Calculated properties

Q: What does r2SCAN+D3(BJ) give for GeSiC2 in P-6m2?
A: The lattice constant a is 3.147 Å, the lattice constant c is 6.990 Å, the density is 3.456 g/cm³, the mean distance to the nearest neighbour is 1.817 Å, the shortest distance from C to its first shell of neighbours is 1.817 Å and the longest distance from C to its first shell of neighbours is 1.817 Å.

Q: What does DFT-r2SCAN give for Pt1 Ta1 in #51?
A: The volume is 16 Å³/atom.

Q: What does DFT-PBEsol give for W2CoCu in Pmm2?
A: The energy of formation is 0.2 eV/atom.

Q: What does DFT-r2SCAN give for rocksalt sodium chloride?
A: The mean lattice thermal conductivity at 300 K is 6.565 W/(m K) and the mean lattice thermal conductivity at 300 K with a single isotope of each element is 6.718 W/(m K).
Experiment gives it a thermal conductivity of 6.49 W/(m K) (289 K).

Task: estimate the DFT-r2SCAN result for Ba1 In1 O8 Rh3 Sr1 in #160.
Answer: volume 15 Å³/atom

Q: What does r2SCAN+D3(BJ) give for O9 Se4 in #148 ((0001) in-plane biaxial strain of -2%)?
A: The strain normal to the (0001) plane is 0.909 %.

Q: What does DFT-PBEsol give for In2Ga3As4Bi in I-4m2?
A: The density of states within about 0.2 eV of the Fermi level is 0.099 states/eV per atom.

Task: estimate the DFT-r2SCAN result for Cl6 In1 Rb1 Sn1 in #149.
Answer: mean electronic relative permittivity 2.872 and long-wavelength refractive index (mean over directions) 1.695

Task: estimate the OFR2 result for N2 Nb1 V1 in #44 (uniaxial strain ε = +1.2% along [001]).
Answer: density of states within about 0.2 eV of the Fermi level 0.134 states/eV per atom

Task: estimate the DFT-PBEsol result for indium arsenate (InAsO4) in #65.
Answer: energy of formation -1.4 eV/atom
As measured, InAsO4 (phase not stated) has a formation enthalpy of -233.8 kcal/mol (298 K).

Task: estimate the DFT-PBEsol result for In2 N5 Sc2 Y1 in #166 (remark: doubtful).
Answer: static permittivity 49

Task: estimate the PET-MAD-S 1.6 (machine-learned potential) result for KRhO2 in Fd-3m (remark: without LO-TO splitting).
Answer: top optical phonon 553 cm-1

Q: What does DFT-PBEsol give for Ge9 Pb7 in #156?
A: The energy of formation is 0.3 eV/atom.

Q: What does DFT-r2SCAN give for Ag5 O3 Zr1 in #157?
A: The lowest optical phonon at the zone centre (negative if imaginary) is 52.39 cm⁻¹.

Task: estimate the RS-DDH result for Cl6 Sr1 Th1 in #148 (shear strain of +0.75% between the [11-20] and [0001] directions) (remark: doubtful: the k-points may have missed a band edge, or a crossing of bands).
Answer: calculated smallest direct gap 8.299 eV

Q: What does DFT-HSE06 give for Sc2InN3 in Pmmm?
A: The calculated smallest direct gap is 1.826 eV.

Task: estimate the rSCAN result for Mo1 P4 Ta2 W1 in #187.
Answer: density of states within about 0.2 eV of the Fermi level 0.442 states/eV per atom

Q: What does HLE16 give for Pb5 S2 Se2 Te1 in #160 (uniaxial strain ε = -1% along [0001])?
A: The calculated band gap is 1.4 eV.

Task: estimate the DFT-PBEsol result for Be1 Cd1 S1 Se1 in #25.
Answer: static permittivity 10

Q: What does DFT-PBEsol give for barium magnesium tantalate (Ba3MgTa2O9) in #164?
A: The volume is 13 Å³/atom.
Experimentally, it has a volume of 13.65 Å³/atom (diffraction).

Q: What does rSCAN give for Nb2 Ni1 Pt1 in #123 (remark: doubtful)?
A: The mean Fermi velocity is 4.675 10⁵ m/s.

Task: estimate the r2SCAN+SOC result for Ba3 Ca1 in #139 (using the Ba3Sr cell parameters).
Answer: calculated band gap 0.0 eV

Q: What does DFT (LDA) give for Rh3 W1 in #194?
A: The density of states within about 0.2 eV of the Fermi level is 0.753 states/eV per atom.

Task: estimate the MACE-MPA-0 (machine-learned potential) result for Mo1 Rh2 in #63.
Answer: shear modulus (Hill average) 137.0 GPa, Young's modulus (Hill average) 354.3 GPa, Poisson's ratio (Hill average) 0.293, longitudinal speed of sound in a polycrystal 6.380 km/s, transverse speed of sound in a polycrystal 3.451 km/s and elastic Debye temperature 470.0 K